DFT results

[TM] rhombohedral lanthanum aluminium oxide, erbium on the lanthanum site (ErLa), site fraction 1/8: net spin moment of the cell = 3 μB, largest spin moment on one atom = 2.880 μB
[LDA] Mg2ScSbO6 (R3, rhombohedral), neutral antimony on the magnesium site (SbMg) (site 2 of 2), vs. pure elements, 40 atoms/cell (remark: doubtful: it includes the strain energy of another functional's geometry): defect formation energy = 6.4 eV
[HSE06] TiRhPtAu (100) (I-4m2, tetragonal), slab thickness = 7.9 Å (remark: doubtful: it includes the strain energy of another functional's geometry): surface energy = 2.1 J/m2
[r²SCAN+D3(BJ)] Nb4VN5 (P-6m2, hexagonal), carbon on the nitrogen site (C(N)) (site 2 of 3), site fraction 1/20: substitution energy = 2.0 eV
[r²SCAN+D3(BJ)] stannite-type Cu2HgSiTe4, bismuth on the mercury site (BiHg), site fraction 1/5: net spin moment of the cell = 1 μB, largest spin moment on one atom = 0.212 μB
[HSE06] In11SnSe12 (Cm, monoclinic): density of states within about 0.4 eV of the Fermi level = 0.142 states/eV per atom
[PBEsol] Hf5Cu3 (P4/mmm, tetragonal): density of states within about 0.4 eV of the Fermi level = 0.763 states/eV per atom
[PBEsol] Hf2RuRh (110) (P4/mmm, tetragonal), slab thickness = 6.8 Å: work function = 4.4 eV
[PBEsol] Fe2CoNi4 (R3m, rhombohedral): lattice constant a = 2.458 Å, lattice constant c = 42.49 Å, density = 9.083 g/cm³, mean distance to the nearest neighbour = 2.458 Å, shortest distance between two atoms = 2.458 Å
[HSE06] In4BN2As3 (Cm): density of states within about 0.4 eV of the Fermi level = 0.101 states/eV per atom
[r2SCAN] Pd9CuIn2 (P4/mmm, tetragonal), neutral copper on the indium site (CuIn), vs. pure elements, 24 atoms/cell: defect formation energy = 1.8 eV
[PBEsol] TiNb2WAl12 (Cmm2, orthorhombic), neutral niobium on the aluminum site (NbAl) (next to 8 Al, 3 Nb and 1 W), vs. pure elements, 48 atoms/cell: defect formation energy = 1.4 eV
[HSE06] LaOH (110) (F-43m, cubic), slab thickness = 9.9 Å: ionization energy = 5.0 eV
[MACE-MPA-0 (machine-learned potential)] Sr2SnO4 (P42/ncm), Sc substituting for Sr, 1 in 8: substitution energy = -0.8 eV
[HSE06] alpha-lithium magnesium nitride (F-43m, cubic), neutral vacant nitrogen site (VN), 48-atom simulation cell (remark: doubtful): net spin moment of the cell = 0.250 μB, largest spin moment on one atom = 0.004 μB
[HSE06] Sc3VO7 (C2221, orthorhombic): calculated widest gap near the Fermi level = 2.906 eV, calculated gap between filled and empty levels = 2.906 eV
[PBEsol+SOC] ScCr2Te4 (001) (C2/m, monoclinic), slab thickness = 6.1 Å: density of states within about 0.2 eV of the Fermi level = 0.861 states/eV per atom, largest spin moment on one atom = 0.922 μB, largest orbital moment on one atom, in size = 0.006 μB
[r2SCAN] CuI2O6 (P21, monoclinic): lattice constant a = 5.598 Å, lattice constant b = 5.125 Å, lattice constant c = 9.277 Å
[MS-PBEl] Sn3GeRuP4 (P1, triclinic) (remark: doubtful: it includes the strain energy of another functional's geometry): energy of mixing from Ge4RuP4 and Sn4RuP4 in the P1 structure = 28.12 meV/atom
[PBEsol] 3R-silver nickel oxide (remark: doubtful: it relaxed to a cell whose proportions differ from the given one's by over 8%): density of states within about 0.4 eV of the Fermi level = 0.547 states/eV per atom, spin polarisation near the Fermi level = 49.35 %, largest spin moment on one atom = 0.567 μB; vs expt.: AgNiO2 (2H delafossite, charge-ordered tripled cell, P6322): ordered moment = 1.552 μB (for Ni, 4 K, neutron powder diffraction)
[HSE06] Nb8Ni (100) (I4/mmm, tetragonal), slab thickness = 9.6 Å: density of states within about 0.2 eV of the Fermi level = 0.773 states/eV per atom
[HSE06] La3Rh2NiSn3 (P-62m, hexagonal): calculated band gap = 0.0 eV
[PBEsol] Mn2AlSi (100) (I4/mmm, tetragonal), slab thickness = 7.5 Å: calculated band gap = 0.0 eV
[r²SCAN+D3(BJ)-ATM] InGaF6 (R-3, rhombohedral): energy of formation = -2.9 eV/atom
[LDA] ZnMoO4 (P2/c), Se substituting for Zn, 1 in 4: net spin moment of the cell = 2 μB
[PBEsol] Au2Cu2SnBi (I4mm), Ag substituting for Au (next to 1 Au, 4 Bi, 4 Cu and 1 Sn), 1 in 10: substitution energy = 0.3 eV
[PBEsol] CrNi6Sb (P4/mmm, tetragonal), manganese on the nickel site (MnNi) (next to 2 Cr, 8 Ni and 2 Sb), site fraction 1/24 (remark: doubtful): density of states within about 0.4 eV of the Fermi level = 1.017 states/eV per atom, spin polarisation near the Fermi level = 32.03 %, net spin moment of the cell = 6.854 μB, largest spin moment on one atom = 2.259 μB
[PBEsol] titanium monoarsenide (001) (P213, cubic), slab thickness = 7.5 Å: surface energy = 0.9 J/m2
[r2SCAN] HfSi2O6 (C2/c, monoclinic), neutral vacant oxygen site (VO) (site 1 of 3), vs. pure elements, 36 atoms/cell: defect formation energy = 6.7 eV
[PBEsol] CoPtCu4 (10-10) (P-3m1, trigonal), slab thickness = 9.0 Å: density of states within about 0.2 eV of the Fermi level = 0.711 states/eV per atom, spin polarisation near the Fermi level = -39.08 %, largest spin moment on one atom = 1.638 μB
[r2SCAN] Ag3AuO4 (P-1, triclinic): density of states within about 0.4 eV of the Fermi level = 0.294 states/eV per atom, energy of mixing from AuO and AgO in the C2/c structure = -5.012 meV/atom
[PBEsol] HfPt2Cu, (100) film, about 8 Å thick ({110} on the underlying tetragonal axes), with Ag for the outermost Cu: mean distance to the nearest neighbour = 2.728 Å, height between the outermost atoms = 6.671 Å, distance from a replaced site to the nearest atom of the rest of the film = 2.876 Å